DFT results

formula  space group  system  observed  functional  remark  result
tetragonal Al2 Ni1 Ru1  P4/mmm  -  -  SCAN  -  density of states within about 0.2 eV of the Fermi level 0.334 states/eV per atom; mean Fermi velocity 5.485 10⁵ m/s
rhombohedral In2 S2 Se1  R-3m  -  -  r2SCAN+D3(BJ)  -  volume 23.3 Å³/atom
monoclinic Co2 Sn5 Y4  C2/m  (010)-plane biaxial strain: +0.5%  -  DFT-r2SCAN  -  volume 23.3 Å³/atom
tetragonal I6 K2 Te1  I4/m  -  I6 K2 Te1 (P21/c): optical gap = 1.38 eV (optical)  DD-RSH-CAM  -  computed band gap 2.72 eV
tetragonal Ca1 Cu2 Sn2  I4/mmm  -  -  DFT-r2SCAN  -  density 6.302 g/cm³; mean distance to the nearest neighbour 2.744 Å; lattice constant a 4.384 Å; lattice constant c 11.09 Å; shortest distance from Sn to another atom 2.578 Å
tetragonal Cs2 F5 Mn1  P4/mmm  (001)-plane biaxial strain: +1.5%  -  DFT-r2SCAN  not the ground state  magnetic moment 0.50 μB/atom
orthorhombic Ag3 Au2 In2 Ni1  Amm2  -  -  DFT-PBEsol  -  density of states within about 0.2 eV of the Fermi level 0.367 states/eV per atom; shear modulus (Hill average) 29.85 GPa; Young's modulus (Hill average) 83.10 GPa; Poisson's ratio (Hill average) 0.392; longitudinal speed of sound in a polycrystal 3.686 km/s; transverse speed of sound in a polycrystal 1.553 km/s
TiCoCuZn  F-43m  -  -  GAM  doubtful  lowest optical phonon at the zone centre (negative if imaginary) 174.5 cm⁻¹
monoclinic C6H6F8O6  C2/c  -  volume = 11.06 Å³/atom (293 K, diffraction)  DFT (LDA)  -  volume 9.5 Å³/atom
NbMoSi2C4  P3m1  P3m1 order with 10% unlike pairs  -  DFT-r2SCAN  -  volume 11.9 Å³/atom
Sc4C3  I-43d  -2.4% biaxial strain in the (110) plane  -  DFT-PBEsol  doubtful: the gap is so narrow that the bands may be crossed or inverted  computed smallest direct gap 0.051 eV
tetragonal Cu1 Hf1 Pd2  I4/mmm  -  -  PET-MAD-S 1.6 (machine-learned potential)  -  bulk modulus 159 GPa
rhombohedral Cr3 Ge2 Mo3  R32  -  -  DFT-HSE06  -  density of states within about 0.2 eV of the Fermi level 0.473 states/eV per atom
trigonal Hg3 S6 Te2 Zn5  P3m1  -  -  PET-OMAD-S (machine-learned potential)  without LO-TO splitting  highest zone-center phonon 327 cm-1
hexagonal Ba2 Ge1 Sn1 Zn2  P-6m2  -3% axial strain in the [0001] direction  -  DFT-PBEsol  -  density of states within about 0.2 eV of the Fermi level 0.271 states/eV per atom; uniaxial stress, positive in tension -1.466 GPa
AlB2-type CrB2  P6/mmm  -0.5% axial strain in the [0001] direction  -  SevenNet-l3i5 (machine-learned potential)  -  energy relative to the unstrained cell 0.187 meV/atom; uniaxial stress, positive in tension -1.549 GPa